With SevenNet-l3i5 (machine-learned potential), we obtain for Al4O4Si (Cmc21) a Voigt–Reuss–Hill shear modulus of 19.92 GPa, a VRH Young's modulus of 54.63 GPa, a Poisson's ratio (Hill) of 0.371, a longitudinal wave velocity of the polycrystalline aggregate of 6.479 km/s, an isotropic aggregate VS of 2.930 km/s and a Debye temperature ΘD from the average sound velocity of 391.1 K.

Calculations on Ni4Ta (I4/m) with PBEsol+DMFT yield a calculated VBM–CBM gap of 0.00 eV.

Calculations on MgCdSTe (Amm2) with vdW-DF-cx (remark: doubtful: it includes the strain energy of another functional's geometry) yield an E_f of -0.77 eV per atom.

Calculations on CoSi2Ta5 (P-4m2) (cell parameters taken from V5CoSi2) with r2SCAN yield a DOS within ~0.2 eV of EF of 0.454 states/eV per atom, a Voigt–Reuss–Hill shear modulus of 197.7 GPa, a VRH Young's modulus of 525.5 GPa, an elastic stiffness c11 of 895.3 GPa, an elastic stiffness c12 of 334.7 GPa and an elastic stiffness c13 of 310.7 GPa.

Calculations on C12H12N2Te2 (P-1) with TASK yield a reciprocal of the direction-averaged inverse hole effective mass of 1.377 m0.

Calculations on OTi (P-62m) (-1.5% isotropic strain within the (0001) plane) with PBEsol+DMFT yield a largest paramagnetic-state d-shell local moment at long times of 0.029 Bohr magnetons, a largest instantaneous d-shell magnetic moment of 1.472 Bohr magnetons and an effective mass enhancement of 1.210.

Calculations on Ag3F7Ge (R3m) (+3% uniaxial deformation along [11-20], cell otherwise fixed) with PBEsol yield an energy difference ΔE with respect to the unstrained lattice of 2.997 meV atom⁻¹ and a uniaxial stress σ (positive in tension) of 2.432 GPa.

Calculations on CaCrGe2Ir (I-4m2) with PBEsol yield an E_f of -0.46 eV per atom.

Calculations on Ag3FrNa2Sb2 (R-3m) with PET-MAD-S 1.6 (machine-learned potential) yield an elastic stiffness c44 of 15.25 GPa, a Poisson's ratio (Hill) of 0.262, a longitudinal wave velocity of the polycrystalline aggregate of 2.440 km/s, an isotropic aggregate VS of 1.386 km/s and a Debye temperature ΘD from the average sound velocity of 144.7 K.

With r2SCAN, we obtain for BeCd2SeTe2 (Imm2) a calculated lowest direct bandgap of 1.396 eV.

With BEEF-vdW, we obtain for C4MoSi3 (Amm2) (at 6 GPa) an average volume per atom of 10.9 Å³/atom.

Calculations on BaLaNiSbO6 (Cm) (at 8 GPa) with PBEsol (remark: doubtful) yield a reciprocal of the direction-averaged inverse hole effective mass of 1.438 m0.

Calculations on CaNO2V (I4/mcm) with r2SCAN yield a theoretical density of 4.270 g/cc, an average nearest-neighbor distance ⟨dNN⟩ of 2.007 angstrom, a lattice constant a of 5.290 angstrom, a lattice constant c of 7.615 angstrom and a ⟨d⟩ from the V site to its 6 NNs of 1.911 angstrom.

Calculations on InPdPtY (P63mc) with r2SCAN yield an average volume per atom of 20.2 Å³/atom.

Calculations on Ru2CoAl4 (R-3m) with MACE-MPA-0 (machine-learned potential) yield a lowest optical phonon frequency at Γ (imaginary shown as negative) of 99.02 1/cm.

With WC, we obtain for CGe (P3m1) a DOS within ~0.2 eV of EF of 0.193 states/eV per atom.

With mBEEF, we obtain for NaAlGeSe4 (I-4) (remark: doubtful: it relaxed to a cell whose proportions differ from the given one's by over 8%) a calculated VBM–CBM gap of 2.67 eV.

Calculations on Sc2Se3 (Fddd) (uniaxial [001] strain of +1.5%) with PBEsol (remark: doubtful) yield a me* of 0.37 m0.

With PBEsol, we obtain for CSc6Si (P2/m) a calculated VBM–CBM gap of 0.00 eV.

With LDA, we obtain for C18H16O2 (P21/c) a calculated lowest direct bandgap of 2.779 eV.

With PBEsol, we obtain for Fe2RuTi (P4/mmm) (cell parameters taken from VRuFe2) an average nearest-neighbor distance ⟨dNN⟩ of 2.528 angstrom and a ⟨d⟩ from the Ti site to its 12 NNs of 2.547 angstrom.

With LDA, we obtain for FeNb5 (P4/mmm) a total magnetic moment per atom of 0.07 μB/atom.

With r2SCAN, we obtain for Co5Fe3Pd2 (P3m1) a lattice constant a of 2.607 angstrom, a lattice constant c of 20.65 angstrom, a theoretical density of 9.218 g/cc and an average nearest-neighbor distance ⟨dNN⟩ of 2.510 angstrom.

Calculations on TiHf5NiPt (Pmm2) with SevenNet-0 (machine-learned potential) yield a lowest optical phonon frequency at Γ (imaginary shown as negative) of -49.36 1/cm.

With r2SCAN, we obtain for AuSn (P21/m) an E_f of -0.10 eV per atom. When AuSn (hexagonal, P63/mmc) is measured, the formation enthalpy is -30.5 kJ/mol (298 K).

With rMGGAC, we obtain for CsFeIO6 (P312) (at 5 GPa) a largest atomic spin magnetic moment of 1.778 Bohr magnetons and a median optical excitation energy of 6.213 eV.

Calculations on Lu2MoN6W (R3) with mBEEF yield an average volume per atom of 12.2 Å³/atom.

Calculations on ordered Mg0.75Cd0.25O (Cmmm) with r2SCAN yield an E_f of -2.47 eV per atom.

Calculations on C6HCl2N3O6 (C2) (at 1.5 GPa) with r2SCAN+D3(BJ)-ATM yield an average volume per atom of 12.3 Å³/atom.

Calculations on CdZrSi2O7 (C2) (-3% uniaxial strain along [100]) with MACE-MPA-0 (machine-learned potential) yield an energy difference ΔE with respect to the unstrained lattice of 5.832 meV atom⁻¹ and a uniaxial stress σ (positive in tension) of -4.848 GPa.

Calculations on Pd3V (P63/mmc) (+0.75% isotropic strain within the (0001) plane) with rVV10 yield an average volume per atom of 15.2 Å³/atom. Experiment gives unstrained Pd3V (I4/mmm) a volume of 14.34 Å³/atom (diffraction).

Calculations on Nb5Pb (Cmmm) with r2SCAN yield an average volume per atom of 18.8 Å³/atom.